We ran CHGNet 0.3.0+D3(BJ) (machine-learned potential) on Cs2KMoBrF5 (space group I4mm) (+1.5% (001) biaxial strain) and found that its energy difference ΔE with respect to the unstrained lattice is 1.480 meV/atom and its average in-plane normal stress (+ tensile, − compressive) is 0.638 GPa.
We ran DFT (PBEsol) on ZrPtSi (space group Pnma) and found that its average volume per atom is 16 Å3/atom. As measured, it has a volume of 16.17 Å³/atom (295 K, diffraction).
We ran WC on TiZnIn2 (space group P4/mmm) (same cell size and shape as ScZnIn2) (remark: doubtful) and found that its mean carrier speed at the Fermi energy is 5.025 10⁵ m/s.
When InN (space group F-43m) is calculated with DFT (PBEsol), the VRH shear modulus G is 52.69 GPa, the Young's modulus (Voigt–Reuss–Hill average) is 139.9 GPa, the elastic stiffness c11 is 172.4 GPa, the elastic stiffness c12 is 116.4 GPa, the elastic stiffness c44 is 80.33 GPa and the highest phonon frequency at q = 0 for the cell used in the calculation is 560.5 cm⁻¹.
When Zn6TiO8 (space group Fm-3m) (-0.75% strain applied along the [111] axis) is calculated with HISS, the computed VBM–CBM gap is 4.4 eV.
We ran hybrid DFT (HSE06) on BaSn2O3 (space group C2/c) and found that its computed VBM–CBM gap is 1.7 eV.
When L12 TiPd3 (space group Pm-3m) is calculated with DFT (PBEsol), the lowest q = 0 optical phonon frequency ν_opt (minus sign if imaginary) is 143.9 cm⁻¹.
When NaLiCdSnTe4 (space group I-4) is calculated with DFT (PBEsol), the direction-averaged hole mass mh (harmonic mean) is 0.397 mₑ, the VRH shear modulus G is 6.41 GPa, the Young's modulus (Voigt–Reuss–Hill average) is 17.63 GPa, the elastic stiffness c11 is 33.54 GPa, the elastic stiffness c12 is 20.88 GPa and the elastic stiffness c13 is 21.12 GPa.
When GaB2 (space group P6/mmm) is calculated with PET-OMat-S (machine-learned potential), the average volume per atom is 10 Å3/atom.
When Cd4Zn3S6Se (space group R3m) is calculated with DFT (PBEsol), the lowest q = 0 optical phonon frequency ν_opt (minus sign if imaginary) is 24.50 cm⁻¹.
When SrPdO3 (space group C2/m) (under biaxial strain of +2% in the (010) plane, other dimensions fixed) is calculated with optB86b-vdW, the computed VBM–CBM gap is 1.3 eV.
We ran DFT (r2SCAN) on PtRh (space group P4/mmm) and found that its e-ph resistivity at room temperature (I ∥ ab) is 7.501 μΩ-cm, its phonon resistivity ρph parallel to c at room temperature is 6.910 μΩ-cm, its λep is 0.514 and its electronic mean free path at room temperature is 5.392 nm.
We ran HISS+SOC on W2Mo2Al3Pt (space group Cmm2) (same cell size and shape as W2Mo2Ir3Pt) and found that its computed VBM–CBM gap is 0.0 eV.
We ran TASK on PbZn3SSe3 (space group Cm) and found that its effective mass of electrons is 0.29 mₑ.
When calcium titanate-type MgAl2O4 (+1.5% strain applied along the [100] axis) is calculated with DFT (r2SCAN), the static dielectric constant κ is 15. As measured, unstrained MgAl2O4 (spinel, Fd-3m) has a static permittivity of 8.6.
When CsNdO2 (space group R-3m) (2 GPa) is calculated with DFT (PBEsol), the lowest q = 0 optical phonon frequency ν_opt (minus sign if imaginary) is 50.87 cm⁻¹.
We ran DFT (r2SCAN) on Na2RuBr6 (space group Fm-3m) and found that its formation enthalpy is -1.0 eV per atom.
We ran MACE-MPA-0 (machine-learned potential) on Pb4Ge3Sn (space group P3m1) and found that its formation enthalpy is 0.3 eV per atom.
We ran MACE-MPA-0 (machine-learned potential) on InGa5NPBi4 (space group Pmm2) and found that its average volume per atom is 27 Å3/atom.
When HfPtAuCu (space group I-4m2) is calculated with DFT (r2SCAN), the average volume per atom is 16 Å3/atom.
We ran HSE12s+SOC on InAl3N3As (space group R3m) (+1.5% biaxial strain in the (0001) plane) and found that its average volume per atom is 14 Å3/atom.
When Sn4GeSi3 (space group R3m) is calculated with hybrid DFT (HSE06), the average volume per atom is 28 Å3/atom.
When Ir2SbAsSe2 (space group P2_1) is calculated with DFT (PBEsol), the computed direct band gap is 1.379 eV.
When CdHg3Zn4Te8 (space group P3m1) is calculated with PET-OMat-S+D3(BJ) (machine-learned potential) (remark: without LO-TO splitting), the highest phonon wavenumber at q = 0 (without LO–TO splitting) is 187 cm⁻¹.
When AuSnSb2 (space group Cmmm) (2 GPa) is calculated with PET-OMat-S (machine-learned potential) (remark: without LO-TO splitting), the highest phonon wavenumber at q = 0 (without LO–TO splitting) is 139 cm⁻¹.
When Mo3AlCN (space group P-3m1) is calculated with DFT (r2SCAN), the density ρ is 7.828 g/cm³, the average nearest-neighbor distance ⟨dNN⟩ is 2.245 angstrom, the cell parameter a is 2.902 angstrom, the unit cell dimension c is 19.83 angstrom and the average distance from the Mo site to its first coordination shell is 2.162 angstrom.
When MgCoGe (space group P4/nmm) (-0.75% (001) biaxial strain) is calculated with optPBE-vdW, the lowest q = 0 optical phonon frequency ν_opt (minus sign if imaginary) is 137.5 cm⁻¹.
We ran hybrid DFT (HSE06) on NbVPt2 (space group P4/mmm) and found that its average volume per atom is 15 Å3/atom.
When Hg2GeTe4 (space group I-4) (sheared by +3.38% between the [001] and [100] axes) is calculated with MACE-MPA-0+D3(BJ) (machine-learned potential), the lowest q = 0 optical phonon frequency ν_opt (minus sign if imaginary) is 31.22 cm⁻¹.
We ran HSE06+D3(BJ) on In3Ga5Se5S3 (space group P3m1) (+1.5% biaxial strain in the (0001) plane) and found that its computed direct band gap is 1.301 eV, its energy difference ΔE with respect to the unstrained lattice is 3.881 meV/atom and its average in-plane normal stress (+ tensile, − compressive) is 1.675 GPa.
We ran DFT (r2SCAN) on RbYRuH6 (space group F-43m) and found that its density ρ is 4.487 g/cm³, its average nearest-neighbor distance ⟨dNN⟩ is 1.922 angstrom, its cell parameter a is 7.469 angstrom and its ⟨dNN⟩ (Rb site, 12-fold coordination) is 2.645 angstrom.
When Hg7Se6Te (space group R3m) (1.5 GPa) is calculated with HSE12, the computed VBM–CBM gap is 0.0 eV.